First-principles data

BaCu2Al (space group R-3m); DFT-LDA; volume: 21.4 A^3/atom
zincblende beryllium oxide, +1% biaxial strain in the (110) plane; GGA-PBEsol; volume: 6.9 A^3/atom; vs lab value: unstrained BeO (P63mc): volume = 6.90 Å³/atom (diffraction)
SrLaNi2Sb2 (space group P-3m1); r2SCAN meta-GGA; mean density of states in a window of roughly ±0.2 eV centred on EF: 0.517 states/eV per atom
orthorhombic Ga₂InAs₃ (space group Cmc2₁, No. 36); revM06; computed bandgap: 2.22 eV